h-boron nitride, +2% biaxial (0001) strain at constant perpendicular cell length
functional: rev-vdW-DF2
lowest optical phonon at the zone centre (negative if imaginary): 41.82 cm⁻¹

Bi3AsSe3 [R3m, no. 160], using the Tl3AsSe3 cell parameters
functional: PBE0@PBE
computed band gap: 1.44 eV

ordered MnSe0.5Te0.5 [P-6m2, no. 187], biaxially strained by +0.5% in the (11-20) plane
functional: BLYP
net moment: 0.00 μB per atom

FeAgSi2 [Pmn2_1, no. 31], under 6 GPa pressure
functional: PET-OMat-S (machine-learned potential)
volume: 13.6 Å³ per atom

palladium monosilicide (PdSi) [P2_13, no. 198]
functional: DFT (PBE)
volume: 14.6 Å³ per atom
lab value: PdSi (Pnma): volume 14.51 Å³/atom (diffraction)

In2AlSb2As [P3m1, no. 156], +2.4% biaxial (0001) strain at constant perpendicular cell length
functional: PET-MAD-S 1.6 (machine-learned potential)
remark: without LO-TO splitting
top optical phonon: 336 cm⁻¹

zirconium tetrafluoride (ZrF4) [Ccce, no. 68], under 6 GPa pressure
functional: PBE+D3(BJ)
volume: 11.3 Å³ per atom
lab value: ZrF4 (P42/m) at ambient pressure: volume 12.04 Å³/atom (293 K, diffraction)

GeSc2S2Te2 [I-4m2]
functional: PET-MAD-S 1.6 (machine-learned potential)
lowest optical phonon at the zone centre (negative if imaginary): -133.2 cm⁻¹

GeSi2 [P-3m1, no. 164]
functional: DFT (PBEsol)
hole mass (harmonic mean over directions): 0.178 m_e

Ru3Mo [Pmmm]
functional: DFT (PBEsol)
volume: 13.8 Å³ per atom

NaCl-type sodium bromide, biaxially strained by -2.4% in the (001) plane
functional: DFT (PBEsol)
lowest optical phonon at the zone centre (negative if imaginary): 119.8 cm⁻¹
mean electronic relative permittivity: 2.981
long-wavelength refractive index (mean over directions): 1.726
birefringence (extraordinary less ordinary index): 0.003
lab value: unstrained NaBr (Fm-3m): refractive index 1.609 (at 5000 nm); unstrained NaBr (NaCl structure, Fm-3m): electronic permittivity 2.62 (square of refractive index)

ZnGe2HfO5 [P3m1, no. 156]
functional: LAK
computed smallest direct gap: 0.574 eV

cubic Sr2NiWO6 [Fm-3m], -2.4% biaxial strain in the (111) plane
functional: DFT (PBEsol)
lattice constant a: 7.771 Å
density: 7.283 g/cm³
mean distance to the nearest neighbour: 2.073 Å
shortest distance from Sr to its first shell of neighbours: 2.706 Å
longest distance from Sr to its first shell of neighbours: 2.791 Å
strain normal to the (111) plane: 2.089 %
lab value: Sr2NiWO6 (tetragonal double perovskite, I4/m): density 6.97 g/cm³ (powder, nanostructure, 292 K, X-ray density, nanocrystalline, 49 nm crystallites, XRD Rietveld refinement)

Ba2SrTi3O9 [Pmm2]
functional: DFT (r2SCAN)
longest distance from Ba to its first shell of neighbours: 2.898 Å

SnGeSi2O8 [C2, no. 5], -1.6% axial strain in the [100] direction
functional: DFT (PBEsol)
volume: 15.2 Å³ per atom

ordered Ge0.5Si2.5C [R3m, no. 160]
functional: DFT (PBE)
volume: 15.1 Å³ per atom

Ag3Cl2Br [Immm, no. 71]
functional: revPBE
energy of formation: -0.44 eV per atom

Ag5CuSn2 [Pm, no. 6], +1% axial strain in the [001] direction
functional: DFT (PBEsol)
density of states within about 0.2 eV of the Fermi level: 0.260 states/eV per atom

IrCoGeSi [P2_1, no. 4], -1% axial strain in the [001] direction
functional: DFT (r2SCAN)
energy relative to the unstrained cell: 0.296 meV/atom
uniaxial stress, positive in tension: -0.744 GPa

ordered AlP0.5As0.5 [P3m1, no. 156], -3% axial strain in the [0001] direction
functional: GFN1-xTB (tight binding)
energy relative to the unstrained cell: 7.566 meV/atom
uniaxial stress, positive in tension: -3.742 GPa

ordered InSe0.5S0.5, two-dimensional crystal
functional: HSE06@PBE
computed smallest direct gap: 2.286 eV

MoSSe [P-6m2, no. 187], biaxially strained by +0.75% in the (0001) plane
functional: GFN1-xTB (tight binding)
remark: doubtful: it relaxed to a cell whose proportions differ from the given one's by over 8%
volume: 19.2 Å³ per atom

Ni2In-type Cu2In
functional: rev-vdW-DF2
computed band gap: 0.00 eV

ordered AlP0.5Sb0.5 [R3m, no. 160]
functional: DFT (PBE)
volume: 25.2 Å³ per atom

GeCo [Pm-3m, no. 221], ferromagnetic (001) sheets with alternating magnetization
functional: DFT-LDA
remark: doubtful: it includes the strain energy of another functional's geometry
energy relative to the ferromagnetic start: 24.87 meV per Co atom

SbVO4 [Cmmm, no. 65]
functional: DFT (PBEsol)
remark: doubtful
largest spin moment on one atom: 1.351 μB

Ni9Al2Ge [P4/mmm, no. 123]
functional: DFT-LDA
largest spin moment on one atom: 0.171 μB

NaNbO3 [R3m]
functional: DFT (r2SCAN)
computed band gap: 2.72 eV
lab value: NaNbO3 (Pbcm): band gap 3.78 eV (295 K, spectroscopic ellipsometry)

tetragonal platinum(II) sulfide, biaxially strained by +0.75% in the (001) plane
functional: DFT (r2SCAN)
volume: 18.8 Å³ per atom
lab value: unstrained PtS (P42/mmc): volume 18.36 Å³/atom (diffraction)

ZnO [F-43m]
functional: DFT (r2SCAN)
density: 5.692 g/cm³
mean distance to the nearest neighbour: 1.976 Å
lattice constant a: 4.562 Å
mean distance from the O site to its 4 nearest neighbours: 1.976 Å
lab value: a = 4.463 Å (zinc blende); ZnO (zincite, P63mc): density 5.68 g/cm³ (from specific gravity)

nickel oxide (NiO) [P4_2/mmc, no. 131], -2% axial strain in the [100] direction
functional: SevenNet-l3i5 (machine-learned potential)
energy relative to the unstrained cell: 1.505 meV/atom
uniaxial stress, positive in tension: -1.958 GPa

TiNiSi [F-43m, no. 216]
functional: DFT (PBE)
computed smallest direct gap: 1.276 eV